DFT results

Q: What does r2SCAN+rVV10 give for the (001) face of černýite (Cu2CdSnS4) (remark: may be polar)?
A: The specific surface energy is 1.19 J m⁻².

Task: estimate the r²SCAN result for the (211) face of Nb3Si2 (space group P4/mbm, no. 127).
Answer: work function Φ 4.19 eV

Task: estimate the r²SCAN result for Mn2FeAl3 (space group P4/mmm).
Answer: energy width of the hyperbolic regime 0.00 eV, CIELAB chroma C*ab 6, CIELAB L* 79, CIELAB a* 0.00, yellowness (b*) 6 and lowest principal plasma energy 3.79 eV

In the lab, Fe (Im-3m) shows a work function of 4.7 eV (approximate value, photoelectric).
Q: What does r2SCAN+rVV10 give for the (211) face of bcc Fe?
A: The work function Φ is 4.11 eV.

Q: What does r²SCAN give for orthorhombic LaGaO3 (space group Pnma, no. 62)?
A: The net magnetization is 0.00 μB/atom.

Q: What does derived from Eliashberg theory (on r2SCAN's linear response, with PBEsol's spin-orbit correction) give for AuSb (space group Fm-3m)?
A: The thermodynamic critical field μ₀H_c(T = 0 K) is 43 mT.

Task: estimate the G0W0 with spin-orbit coupling result for Mg3CdSe4 (space group Pmn21, no. 31).
Answer: calculated energy band gap 3.71 eV

Task: estimate the derived from displacements and Berry phases for the dielectric response (r2SCAN+U) result for AlVO3 (space group R-3).
Answer: mean infrared-active phonon frequency 323 cm⁻¹

Q: What does r2SCAN+rVV10 give for BaCu2GeS4 (space group P3121, no. 152)?
A: The lattice thermal conductivity along the a axis at 300 K from the Boltzmann transport equation with r2SCAN is 2.18 W m⁻¹ K⁻¹, the r2SCAN lattice thermal conductivity κL in the b direction at 300 K from the phonon Boltzmann equation is 2.18 W m⁻¹ K⁻¹, the lattice thermal conductivity along the c axis at 300 K (BTE, r2SCAN) is 2.13 W m⁻¹ K⁻¹, the phonon mean free path at 50% cumulative lattice thermal conductivity at 300 K (BTE, r2SCAN) is 68.3 nm, the isotropic average of the lattice thermal conductivity tensor at 300 K without isotopic disorder (phonon Boltzmann equation, r2SCAN meta-GGA) is 2.17 W m⁻¹ K⁻¹ and the proportion of heat-carrying phonon scattering due to four-phonon interactions in an r2SCAN BTE calculation at 300 K is 7.0 %.

Task: estimate the HSE06 result for K4ZnW3O12 (space group P212121).
Answer: formation energy from the elements -2.12 eV/atom

Measurements on Sr2SiS4 (monoclinic, P21/m) find a density of 3.23 g/cm³ (X-ray density).
Task: estimate the r2SCAN+rVV10 result for Sr2SiS4 (space group P21, no. 4).
Answer: calculated density 3.26 g cm⁻³, energy above the lowest-energy combination of other phases -65 meV/atom and energy of cohesion 4.84 eV/atom

Task: estimate the r²SCAN result for Y3CoO6 (space group Cmc21).
Answer: modulus of rigidity 60 GPa and Young's modulus 158 GPa

Task: estimate the HSE06 result for Mg2NiTa2O8 (space group C2/c, no. 15).
Answer: calculated minimum direct band gap 5.24 eV and calculated band gap including spin-orbit coupling 4.91 eV

Q: What does r2SCANh, of the electrons alone, at long wavelengths give for SrCa3La2As2O12 (space group P1, no. 1)?
A: The Δn is 0.019 and the refractive index is 1.944.

Task: estimate the Boltzmann equation in r2SCAN+U result for AgCrO4 (space group P-1, no. 2).
Answer: relative contribution of phonon coherences to the lattice thermal conductivity at 300 K (BTE, r2SCAN+U) 11.05 % and mean fractional phonon linewidth ⟨Γ/ω⟩ at T = 300 K from r²SCAN+U 3.2 %

Experimentally, Cu2SiS3 (Cc) has a band gap of 2.56 eV (powder).
Task: estimate the HSE06 result for monoclinic Cu2SiS3 (space group Cc).
Answer: calculated energy band gap 2.46 eV